When Al2AsSb (#156) (under uniaxial strain of +1% in the [1-100] direction) is calculated with PBEsol0, the computed energy gap is 1.68 eV.
When Co2HfSi2 (I4/mmm) (-1.2% biaxial strain in the (001) plane) is calculated with PBEsol, the D(E) averaged from about 0.2 eV below to about 0.2 eV above EF is 0.450 states/eV per atom and the mean in-plane normal stress in the tension-positive convention is -4.700 GPa.
We ran HSE06@PBE on Y3GaN4 (#6) and found that its computed energy gap is 2.16 eV.
In experiments on LiFePO4 (Pnma), the volume is 10.41 Å³/atom (diffraction). When LiFePO4 (I-4) (no spin) is calculated with r²SCAN, the average volume per atom is 11.6 Å³ per atom.
When NbVO4 (#65) is calculated with PBEsol, the average volume per atom is 10.8 Å³ per atom.
We ran LDA+U on sulvanite-type copper tantalum selenide (under uniaxial strain of +1.6% in the [111] direction) and found that its reciprocal of the direction-averaged inverse hole effective mass is 0.569 m_e, its E(ε) − E(0) is 0.829 meV atom⁻¹ and its uniaxial stress (+ tensile, − compressive) is 0.794 GPa.
When unstrained RuSc (Pm-3m) is measured, the volume is 16.43 Å³/atom (diffraction). When B2 RuSc (#221) (+3% (111) biaxial strain) is calculated with r²SCAN, the average volume per atom is 16.8 Å³ per atom.
We ran PBEsol on germanium nitride (#159) (under uniaxial strain of -1.5% in the [1-100] direction) and found that its E(ε) − E(0) is 2.133 meV atom⁻¹ and its uniaxial stress (+ tensile, − compressive) is -3.493 GPa.
We ran RPBE on BiAg2 (#166) and found that its D(E) averaged from about 0.2 eV below to about 0.2 eV above EF is 0.294 states/eV per atom, its average Fermi velocity is 11.21 10⁵ m/s, its ħω_p (directional average) is 7.386 eV, its bare in-plane plasma frequency ωp,ab is 7.728 eV, its unscreened plasma frequency along c is 6.650 eV and its orientation-averaged ρλ product is 11.85 10⁻¹⁶ Ω m².
When Nb2Zr2HfN5 (#107) is calculated with BLYP, the computed energy gap is 0.00 eV.
We ran PET-OMat-S (machine-learned potential) on θ-tantalum nitride (uniaxial ε_[0001] = +3.6%, ε⊥ = 0) (remark: without LO-TO splitting) and found that its ω_max(Γ) is 469 1/cm.
Measurements on TaB2 (AlB2-type hexagonal, P6/mmm) find a bulk modulus of 336.3 GPa (powder, equation of state from high-pressure X-ray diffraction). We ran PBEsol on tantalum diboride (#194) and found that its compression modulus is 297 GPa.
When Sn2CdMgO6 (#146) is calculated with PBE, the CBM effective mass is 0.22 m_e.
In the lab, SrFCl (P4/nmm) shows a volume of 19.74 Å³/atom (diffraction). When PbFCl-type SrFCl is calculated with rev-vdW-DF2, the average volume per atom is 19.9 Å³ per atom.
We ran bond-order (force field) on Cd2ZnTe3 (P3m1) (P3m1 order with 17% unlike pairs) and found that its average volume per atom is 31.8 Å³ per atom.
When ZnPdPtCo (#25) (+1% (100) biaxial strain) is calculated with PBE, the average volume per atom is 14.2 Å³ per atom.